Simulation summary

With PBE+D3(BJ), we obtain for ordered Al2S1.5Se1.5 [P2/m, No. 10] (uniaxially strained by +0.75% along [100]) a longest distance from Se to its first shell of neighbours of 2.707 Å and a mean transverse strain of -0.168 %.
With PBE+D3, we obtain for HLiO [P4/nmm, No. 129] (uniaxially strained by +0.75% along [100]) a volume of 8.5 Å³/atom. Experiment gives unstrained HLiO (P4/nmm) a volume of 9.08 Å³/atom (diffraction).
With PET-OMat-S (machine-learned potential), we obtain for L12 AuAg3 [Pm-3m] a shear modulus (Hill average) of 23.43 GPa, a Young's modulus (Hill average) of 65.04 GPa, an elastic constant C11 of 113.6 GPa, an elastic constant C12 of 88.06 GPa and an elastic constant C44 of 35.17 GPa.
With MACE-MPA-0 (machine-learned potential), we obtain for Ta2CS [Amm2] a volume of 14.3 Å³/atom.
Calculations on Co3NiSi8 [I4/mmm, No. 139] (uniaxially strained by -0.75% along [110]) with DFT-PBE yield a lattice constant a of 5.347 Å, a lattice constant c of 10.80 Å, a density of 4.948 g/cm³, a mean distance to the nearest neighbour of 2.317 Å, a shortest distance from Co to its first shell of neighbours of 2.314 Å and a longest distance from Co to its first shell of neighbours of 2.320 Å.
Calculations on LaLuS8Ta2 [Cm, No. 8] with PET-OMat-S (machine-learned potential) yield a volume of 23.9 Å³/atom.
Calculations on GeO3Sn [Amm2, No. 38] (pressure: 2.5 GPa) with DFT-PBE yield a longest distance from Sn to its first shell of neighbours of 2.170 Å and a change in volume of -2.078 %.
With MACE-MPA-0 (machine-learned potential), we obtain for Mn2Ni4PdPt [Pmmm, No. 47] a shear modulus (Hill average) of 86.19 GPa, a Young's modulus (Hill average) of 223.0 GPa, a Poisson's ratio (Hill average) of 0.294, a longitudinal speed of sound in a polycrystal of 5.307 km/s, a transverse speed of sound in a polycrystal of 2.868 km/s and an elastic Debye temperature of 407.4 K.
Calculations on HfTa2C3 [C2/m] with PET-OMat-S (machine-learned potential) yield a bulk modulus of 286 GPa.
Calculations on BrGaSb [P-3m1, No. 164] (using the GaSbI cell parameters) with r2SCAN+rVV10 yield a density of states within about 0.2 eV of the Fermi level of 0.446 states/eV per atom.
Calculations on Ca2S3SeZn2 [P3m1, No. 156] with PBE+D3 yield a mean electron effective mass of 0.22 m_e.
Calculations on MgO3Ti [C2/m, No. 12] ((001)-plane biaxial strain: +4.5%, cell clamped out of plane) with DFT-HSE06 yield a calculated smallest direct gap of 4.566 eV. In the lab, unstrained MgO3Ti (R-3) shows a band gap of 3.7 eV (298 K).